AgCd<sub>2</sub>GaSe<sub>4</sub> (Fmm2) by GGA-PBEsol → volume 26 Å³ per atom
Y<sub>5</sub>Au<sub>4</sub>Al (P4/mmm) by r²SCAN → volume 23 Å³ per atom
Fe<sub>3</sub>CoNi<sub>12</sub> (Amm2) by SevenNet-0 (machine-learned potential) → volume 11 Å³ per atom
LiAuH<sub>2</sub> (R-3m) by PET-OMAD-S (machine-learned potential) → volume 10 Å³ per atom
AuSn<sub>4</sub> (I4<sub>1</sub>/a) by GGA-PBEsol → volume 25 Å³ per atom [experiment: AuSn4 (Aea2): volume = 24.84 Å³/atom (diffraction)]
LaRh<sub>4</sub>Hg (F-43m) by r²SCAN → volume 18 Å³ per atom
Ca<sub>4</sub>ZnCdN<sub>4</sub> (Cmmm) by vdW-DF-C09 → volume 16 Å³ per atom
MgPt<sub>2</sub>Ga (P6<sub>3</sub>/mmc) by PET-OMat-S (machine-learned potential) → volume 17 Å³ per atom
TiNb<sub>2</sub>Mo<sub>6</sub> (P-1) by SevenNet-l3i5 (machine-learned potential) → volume 16 Å³ per atom
Rb<sub>2</sub>YScS<sub>4</sub> (P-3m1) by r²SCAN → volume 26 Å³ per atom
Sr4Ca3Au2 (C2/m) by PET-MAD-S 1.6 (machine-learned potential) → volume 40 Å³ per atom
NiSn<sub>4</sub> (Ccce) by PET-OMat-S (machine-learned potential) → volume 23 Å³ per atom
AgCu<sub>7</sub> (P2/m) by PET-MAD-S 1.6 (machine-learned potential) → volume 12 Å³ per atom
Zr4CoGa (P4/mcc) by GGA-PBEsol → volume 19 Å³ per atom
Ta5WCo4 (P4/mmm) by GGA-PBEsol → volume 14 Å³ per atom
Sc<sub>6</sub>SiS<sub>5</sub> (C2/m) by r²SCAN → volume 18 Å³ per atom
NbW<sub>2</sub>Mo<sub>8</sub> (C2/m) by r²SCAN → volume 16 Å³ per atom
ordered Ga2Se0.5S0.5Te2 (Cm) by GGA-PBEsol → volume 28 Å³ per atom
Sn<sub>3</sub>SiSe<sub>6</sub>O<sub>2</sub> (C222) by GGA-PBEsol → volume 21 Å³ per atom
L12 TiCo<sub>3</sub> (Pm-3m) by PET-OMat-S (machine-learned potential) → volume 11 Å³ per atom [experiment: volume = 11.38 Å³/atom (diffraction)]
BeZnS<sub>2</sub> (Pmn2<sub>1</sub>) by r²SCAN → volume 17 Å³ per atom
FeSc2Si2 (Immm) by MACE-MPA-0 (machine-learned potential) → volume 16 Å³ per atom
Mg<sub>2</sub>Zn<sub>3</sub>S<sub>3</sub>O<sub>2</sub> (P1) by AM05 → volume 16 Å³ per atom
Fe2CoAuN (P4/mmm) by GGA-PBEsol → volume 11 Å³ per atom